{"formula": "Ba4BiAsI2", "sg": "P2/m", "xc": "r2SCAN + spin-orbit coupling", "r2SCAN Eg w/ SOC [eV]": 0.73}
{"formula": "ZnIn2SeS3", "sg": "P1", "xc": "r2SCAN + spin-orbit coupling", "r2SCAN Eg w/ SOC [eV]": 1.82}
{"formula": "Ga₂HfCl₆", "sg": "P3̄1m", "xc": "r2SCAN + spin-orbit coupling", "r2SCAN Eg w/ SOC [eV]": 3.07}
{"formula": "Ba₂HgO₃", "sg": "R3̄m", "xc": "r2SCAN + spin-orbit coupling", "r2SCAN Eg w/ SOC [eV]": 2.60}
{"formula": "Cs3BaMg2Br9", "sg": "P-3m1", "xc": "r2SCAN + spin-orbit coupling", "r2SCAN Eg w/ SOC [eV]": 4.39}
{"formula": "CdZn2(PO4)2", "sg": "P-1", "xc": "r2SCAN + spin-orbit coupling", "r2SCAN Eg w/ SOC [eV]": 3.46}
{"formula": "C₁₃H₁₂N₄O₃S", "sg": "P2₁/m", "xc": "r2SCAN + spin-orbit coupling", "r2SCAN Eg w/ SOC [eV]": 1.86}
{"formula": "C₃₂H₃₂N₂O₂", "sg": "P1̄", "xc": "r2SCAN + spin-orbit coupling", "r2SCAN Eg w/ SOC [eV]": 1.48}
{"formula": "C₈H₂₀NiO₄P₂S₄", "sg": "P2₁/c", "xc": "r2SCAN + spin-orbit coupling", "r2SCAN Eg w/ SOC [eV]": 1.63}
{"formula": "C₁₀H₄ClNO₂S₂", "sg": "Pnma", "xc": "r2SCAN + spin-orbit coupling", "r2SCAN Eg w/ SOC [eV]": 1.16}
{"formula": "NH₄(C₂HO₄)(C₂H₂O₄)·2H₂O", "sg": "P1̄", "xc": "r2SCAN + spin-orbit coupling", "r2SCAN Eg w/ SOC [eV]": 3.67, "measured": "optical gap 4.01 eV"}
{"formula": "CaSn₂Br₆", "sg": "C2/m", "xc": "r2SCAN + spin-orbit coupling", "r2SCAN Eg w/ SOC [eV]": 2.71}
{"formula": "La₃Au₃Sb₄", "sg": "I4̄3d", "xc": "r2SCAN + spin-orbit coupling", "r2SCAN Eg w/ SOC [eV]": 0.64, "measured": "band gap 0.15 eV (polycrystal, optical reflectivity)"}
{"formula": "diarsenic triselenide (As₂Se₃)", "sg": "C2/m", "xc": "r2SCAN + spin-orbit coupling", "r2SCAN Eg w/ SOC [eV]": 0.75, "measured": "As2Se3 (amorphous): optical gap 1.76 eV (Tauc plot)"}
{"formula": "RbNaScCl₅", "sg": "C2/c", "xc": "r2SCAN + spin-orbit coupling", "r2SCAN Eg w/ SOC [eV]": 4.08}
{"formula": "Ra₂ZnTeO₆", "sg": "Fm3̄m", "xc": "r2SCAN + spin-orbit coupling", "r2SCAN Eg w/ SOC [eV]": 1.19}
{"formula": "Li₂CeTeO₆", "sg": "R3̄", "xc": "r2SCAN + spin-orbit coupling", "r2SCAN Eg w/ SOC [eV]": 1.99}
{"formula": "C₁₂H₁₇NO₇", "sg": "C2", "xc": "r2SCAN + spin-orbit coupling", "r2SCAN Eg w/ SOC [eV]": 5.32}
{"formula": "C₄H₁₀ClNO₃", "sg": "P2₁", "xc": "r2SCAN + spin-orbit coupling", "r2SCAN Eg w/ SOC [eV]": 5.57}
{"formula": "NaPb₂LaSe₄", "sg": "P2/m", "xc": "r2SCAN + spin-orbit coupling", "r2SCAN Eg w/ SOC [eV]": 1.27}
{"formula": "Sr₂SnF₈", "sg": "C2/m", "xc": "r2SCAN + spin-orbit coupling", "r2SCAN Eg w/ SOC [eV]": 5.47}
{"formula": "Cs2KCa2Br7", "sg": "I4/mmm", "xc": "r2SCAN + spin-orbit coupling", "r2SCAN Eg w/ SOC [eV]": 4.86}
{"formula": "RbIBr₄", "sg": "C2/c", "xc": "r2SCAN + spin-orbit coupling", "r2SCAN Eg w/ SOC [eV]": 2.04}
{"formula": "SrBe₂As₂", "sg": "P3̄m1", "xc": "r2SCAN + spin-orbit coupling", "r2SCAN Eg w/ SOC [eV]": 0.78}
{"formula": "C3H9AlCl3P", "sg": "P21/m", "xc": "r2SCAN + spin-orbit coupling", "r2SCAN Eg w/ SOC [eV]": 6.00}
{"formula": "Tl₂GeI₂Cl₂", "sg": "I4/mmm", "xc": "r2SCAN + spin-orbit coupling", "r2SCAN Eg w/ SOC [eV]": 1.47}
{"formula": "Be₂(AsO₄)(OH)·2H₂O", "sg": "P2₁/c", "xc": "r2SCAN + spin-orbit coupling", "r2SCAN Eg w/ SOC [eV]": 5.44}
{"formula": "GaZrBr7", "sg": "Pc", "xc": "r2SCAN + spin-orbit coupling", "r2SCAN Eg w/ SOC [eV]": 3.27}
{"formula": "In₂P₂O₇", "sg": "P2₁/c", "xc": "r2SCAN + spin-orbit coupling", "r2SCAN Eg w/ SOC [eV]": 4.14}
{"formula": "Sr2IrNbO6", "sg": "C2/m", "xc": "r2SCAN + spin-orbit coupling", "r2SCAN Eg w/ SOC [eV]": 1.45}
{"formula": "Hg5Re2O10", "sg": "P21/c", "xc": "r2SCAN + spin-orbit coupling", "r2SCAN Eg w/ SOC [eV]": 1.81}
{"formula": "Y₂SeF₄", "sg": "R3̄m", "xc": "r2SCAN + spin-orbit coupling", "r2SCAN Eg w/ SOC [eV]": 3.63}